formula; symmetry; method; bulk modulus [GPa]; measured
Cs6O15Sc8; C2/m, #12; r2SCAN+rVV10; 71; -
AcAlO6SrTi; P42/mmc, #131; r2SCAN; 192; -
Cu2La2O7Sr; I4mm, #107; r2SCAN; 162; -
CsN8Sb8Zr12; R-3m, #166; r2SCAN; 48; -
MgO6PdTe; P321, #150; r2SCAN; 175; -
Li4O4Zr; Cmcm, #63; r2SCAN; 77; -
V3O7; P4/nmm; r2SCAN; 178; -
MoO6Sc3; Ia-3, #206; r2SCAN+U; 187; -
Al2IrO6; P42/mnm, #136; r2SCAN; 244; -
Al12As15Ga4Ge; R3m, #160; r2SCAN; 73; -
CuNiPt4; P3m1, #156; r2SCAN; 236; -
Magnéli phase O17Ti9; -; r2SCAN+U; 205; -
I2Y; P-3m1, #164; r2SCAN+rVV10; 21; -
AlGaNbZn; I-4m2, #119; r2SCAN; 133; -
Gd3N11Si6; P4bm, #100; r2SCAN+rVV10; 156; -
Ir15Ga16; R-3m; r2SCAN; 231; -
Ba2O7Sb2; Imma, #74; r2SCAN; 139; -
beta-AlCuO2; -; r2SCAN; 119; AlCuO2 (R-3m): bulk modulus = 200 GPa (high-pressure X-ray diffraction)
BiKNa11Nb3O16; Cm, #8; r2SCAN; 62; -
Al4Li2MgTe8; P-4, #81; r2SCAN+rVV10; 31; -
CaNd2Os3Si9; Fmm2; r2SCAN; 122; -
Nd3Zn2Cl2; I4/mmm; r2SCAN+rVV10; 60; -
O8V3Zn; C2/c, #15; r2SCAN+U; 118; -
Ni6Sc3Si2; Im-3m, #229; r2SCAN; 149; -